First-principles data

In the lab, LaAlO3 (Pm-3m) shows a volume of 11.11 Å³/atom (diffraction). Within SevenNet-0 (machine-learned potential), LaAlO$_{3}$ in Imma, No. 74 is found to have a cell volume per atom of 11.1 Å³/atom.

Within GFN1-xTB (tight binding), GaAlP$_{2}$ in P3m1, No. 156 (+0.5% strain applied along the [0001] axis) is found to have a cell volume per atom of 22.0 Å³/atom.

In experiments on unstrained MoAl5 (P6322), the volume is 15.43 Å³/atom (diffraction). Within r²SCAN, MoAl5 in P6322 (+2% uniaxial strain along [0001]) is found to have a cell volume per atom of 15.3 Å³/atom.

CuAu-I ordered InGaAs$_{2}$ was studied in r²SCAN, where its cell volume per atom equals 25.6 Å³/atom.

Within GGA-PBEsol, LaIrGe in I41md is found to have a cell volume per atom of 22.1 Å³/atom.

SnGeO$_{4}$ in P2$_{1}$/c, No. 14 was studied in PET-MAD-S 1.6 (machine-learned potential), where its cell volume per atom equals 9.8 Å³/atom.

When CeO2 (Fm-3m) is measured, the volume is 13.19 Å³/atom (295 K, diffraction). Within RPBE, ceria (CeO2) in Fm-3m is found to have a cell volume per atom of 14.0 Å³/atom.

Within MS2, Cd$_{4}$S$_{2}$SeTe in Cm, No. 8 is found to have a cell volume per atom of 28.3 Å³/atom.

Within GGA-PBEsol, TiWRu2 in P4/mmm (-1.5% biaxial strain in the (001) plane) is found to have a cell volume per atom of 14.1 Å³/atom.

rhombohedral InGaAl2P4 in R3m (uniaxial [0001] strain of -0.75%) was studied in GGA-PBEsol, where its cell volume per atom equals 21.4 Å³/atom.

Within GGA-PBE, Mo3Cr3Sn2 in R32 is found to have a cell volume per atom of 15.5 Å³/atom.

Sr$_{2}$PbSnF$_{8}$ in P4mm, No. 99 was studied in SevenNet-l3i5+D3(BJ) (machine-learned potential), where its cell volume per atom equals 16.5 Å³/atom.

Gd6Ni13Cd4 in Im-3m was studied in PBE+U, where its cell volume per atom equals 17.1 Å³/atom.

MoAg in Cmmm, No. 65 ((001)-plane biaxial strain: +1.6%) was studied in GGA-PBEsol, where its cell volume per atom equals 15.9 Å³/atom.

Within r²SCAN, Cd$_{2}$SSe in P3m1, No. 156 is found to have a cell volume per atom of 27.2 Å³/atom.

Within LDA, Hf$_{3}$MoN$_{4}$ in Pmn2$_{1}$, No. 31 is found to have a cell volume per atom of 11.0 Å³/atom.

In the lab, SrTiO3 (Pm-3m) shows a volume of 11.85 Å³/atom (diffraction). Within optB88-vdW, cubic SrTiO3 in Pm-3m is found to have a cell volume per atom of 12.2 Å³/atom.

Mg$_{2}$SiGeO$_{6}$ in R3, No. 146 ((0001)-plane biaxial strain: +0.5%) was studied in MACE-MPA-0+D3(BJ) (machine-learned potential), where its cell volume per atom equals 9.4 Å³/atom.

CdHg$_{2}$ZnS$_{4}$ in Amm2, No. 38 ((100)-plane biaxial strain: +1.5%) was studied in GGA-PBEsol, where its cell volume per atom equals 24.0 Å³/atom.

Al$_{2}$S$_{3}$ in R$\bar{3}$c, No. 167 was studied in PET-OMat-S (machine-learned potential), where its cell volume per atom equals 17.5 Å³/atom.

In experiments on Mo (Im-3m) at ambient pressure, the volume is 15.58 Å³/atom (diffraction). Within GGA-PBEsol, Mo (under an applied pressure of 1.5 GPa) is found to have a cell volume per atom of 15.2 Å³/atom.

Co$_{6}$HfSiGe$_{5}$ in P6mm, No. 183 was studied in PET-OMat-S (machine-learned potential), where its cell volume per atom equals 13.0 Å³/atom.

Within GGA-PBE, HfRuN2 in P4/mmm is found to have a cell volume per atom of 10.9 Å³/atom.

In the lab, TaO2 (I41/a) shows a volume of 11.31 Å³/atom (diffraction). rutile TaO$_{2}$ in P4$_{2}$/mnm, No. 136 was studied in GGA-PBEsol, where its cell volume per atom equals 11.7 Å³/atom.